Computed values

According to PBEsol, orthorhombic NaAg$_{2}$NbTe$_{4}$ in Fmm2, #42 has an average volume per atom of 33 Å3/atom.

At the PBE level, monoclinic TaVNb$_{2}$O$_{10}$ in Pm, #6 shows an average volume per atom of 17 Å3/atom.

At the SevenNet-l3i5 (machine-learned potential) level, orthorhombic TiSi$_{2}$O$_{6}$ in C222, #21 shows an average volume per atom of 16 Å3/atom.

At the PBEsol level, β-quartz SiO$_{2}$ shows an average volume per atom of 14 Å3/atom. Experimentally, SiO2 (P6222) has a volume of 13.23 Å³/atom (diffraction).

According to PBEsol, RuCo4 in C2/m has an average volume per atom of 11 Å3/atom.

According to PET-OMAD-S (machine-learned potential), α-CsCl in Pm$\bar{3}$m, #221 has an average volume per atom of 34 Å3/atom. Experimentally, CsCl (Pm-3m) has a volume of 35.04 Å³/atom (diffraction).

According to PET-OMat-S (machine-learned potential), monoclinic ordered Cs$_{4.5}$K$_{1.5}$InAs$_{3}$ in Pm, #6 has an average volume per atom of 42 Å3/atom.

At the PBEsol level, orthorhombic Cd$_{2}$ZnTe$_{3}$ in Imm2, #44 shows an average volume per atom of 32 Å3/atom.

At the PBEsol level, LN-type ZnTiO$_{3}$ shows an average volume per atom of 10 Å3/atom.

According to PBE, zinc-blende ZnSe in F$\bar{4}$3m, #216 has an average volume per atom of 23 Å3/atom. In experiments on ZnSe (F-43m), the volume is 22.55 Å³/atom (diffraction).

According to MACE-MPA-0 (machine-learned potential), monoclinic Ni$_{3}$In$_{2}$Bi$_{2}$ in C2/m, #12 has an average volume per atom of 20 Å3/atom.

At the GFN1-xTB (tight binding) level, monoclinic Bi$_{4}$TeSe$_{2}$ in C2/m, #12 shows an average volume per atom of 29 Å3/atom.

According to PBEsol, orthorhombic SnBi in Cmce, #64 has an average volume per atom of 29 Å3/atom.

According to PBEsol, orthorhombic Li$_{2}$SbNbO$_{6}$ in Amm2, #38 has an average volume per atom of 14 Å3/atom.

At the PBEsol level, trigonal LaYO$_{3}$ in P$\bar{3}$m1, #164 shows an average volume per atom of 15 Å3/atom.

At the PET-OMAD-S (machine-learned potential) level, Pd6Bi3SbSe4 in Cm shows an average volume per atom of 21 Å3/atom.

At the GFN1-xTB (tight binding) level, orthorhombic ordered Al$_{0.75}$In$_{0.25}$P$_{0.25}$As$_{0.75}$ in Amm2, #38 shows an average volume per atom of 23 Å3/atom.

At the SevenNet-0 (machine-learned potential) level, rutile MoO2 in P42/mnm shows an average volume per atom of 12 Å3/atom. In the lab, it shows a volume of 11.02 Å³/atom (diffraction).

According to PBEsol, monoclinic Si$_{2}$GeO$_{6}$ in C2, #5 has an average volume per atom of 13 Å3/atom.

According to PET-OMat-S (machine-learned potential), orthorhombic Si$_{2}$CN$_{4}$ in Aea2, #41 has an average volume per atom of 14 Å3/atom.

At the r2SCAN level, cubic perovskite CsCdBr$_{3}$ in Pm$\bar{3}$m, #221 shows an average volume per atom of 34 Å3/atom. In experiments on CsCdBr3 (Pm-3m), the volume is 30.28 Å³/atom (diffraction).

At the PBE level, InGa2AlSb4 in Cm shows an average volume per atom of 32 Å3/atom.

According to GFN1-xTB (tight binding), tetragonal ordered Sn$_{0.5}$Ge$_{0.5}$ in I$\bar{4}$m2, #119 has an average volume per atom of 29 Å3/atom.

According to MEAM (force field), D03 Fe3Co in Fm-3m has an average volume per atom of 12 Å3/atom.

According to PBE+D3(BJ), monoclinic GeSSe in P2/m, #10 has an average volume per atom of 21 Å3/atom.

At the LDA level, rock-salt SnSe in Fm-3m shows an average volume per atom of 26 Å3/atom. Experiment gives it a volume of 27.27 Å³/atom (diffraction).

According to PBEsol, cubic Cu$_{3}$Mg$_{3}$P$_{4}$ in P$\bar{4}$3m, #215 has an average volume per atom of 17 Å3/atom.

At the PBEsol level, triclinic Hf$_{2}$ZrSi$_{3}$O$_{12}$ in P1, #1 shows an average volume per atom of 16 Å3/atom.

At the PET-OMat-S+D3(BJ) (machine-learned potential) level, Cd6Mg5HgS6Te6 in P31m shows an average volume per atom of 29 Å3/atom.

According to MACE-MPA-0+D3(BJ) (machine-learned potential), triclinic TiGeSi$_{2}$N$_{4}$O$_{2}$ in P1, #1 has an average volume per atom of 13 Å3/atom.

According to r²SCAN+rVV10, CdI2-type MgCl$_{2}$ has an average volume per atom of 22 Å3/atom. In experiments on it, the volume is 22.68 Å³/atom (diffraction).

At the PET-MAD-S 1.6 (machine-learned potential) level, tetragonal ordered In$_{0.5}$Ga$_{0.25}$Sc$_{0.25}$N in I$\bar{4}$, #82 shows an average volume per atom of 14 Å3/atom.